According to GGA-PBEsol, TaNbN [Cm] has a lattice parameter a of 5.260 Å, a unit-cell edge length b of 9.112 Å, a c lattice constant of 4.930 Å, a density of 12.14 g/cm3, a mean NN distance of 2.138 Å and a β (conventional cell) of 90.01 degrees.
At the HSE06@PBE level, Ge3Si3N8 [R3] (-3.6% biaxial strain in the (0001) plane, other dimensions held) shows a theoretical Eg (direct) of 5.160 eV.
At the AM05 level, monoclinic Cd4SSe3 [Cm] (+3% uniaxial deformation along [010], cell otherwise fixed) shows a strain-induced change in total energy of 5.429 meV per atom and a uniaxial stress (+ tensile, − compressive) of 2.127 GPa.
At the GGA-PBEsol level, tetragonal MgGeSi2N4 [I-4] (under 4 GPa pressure) (remark: doubtful) shows a N(E) within ~0.2 eV of EF of 0.046 states/eV per atom.
At the PET-OMAD-S (machine-learned potential) level, lonsdaleite (C) [P6_3/mmc] (remark: without LO-TO splitting) shows a highest-frequency Γ mode without LO–TO splitting of 1281 1/cm. Measurements on C (diamond, Fd-3m) find a highest zone-centre phonon of 1331 cm⁻¹ (Raman).
According to r2SCAN meta-GGA, a sheet of Zr2P2ClBr (+2% biaxial strain in its plane) (remark: doubtful) has an ionization potential of 4.52 eV.
At the PBE+D3(BJ) level, BaBiS2Br [I4mm] (remark: without LO-TO splitting) shows a highest-frequency Γ mode without LO–TO splitting of 258 1/cm.
According to PET-MAD-S 1.6 (machine-learned potential), quartz (SiO2) [P3_221] has a mean atomic volume of 12.6 Å^3/atom. As measured, it has a volume of 12.56 Å³/atom (298 K, diffraction).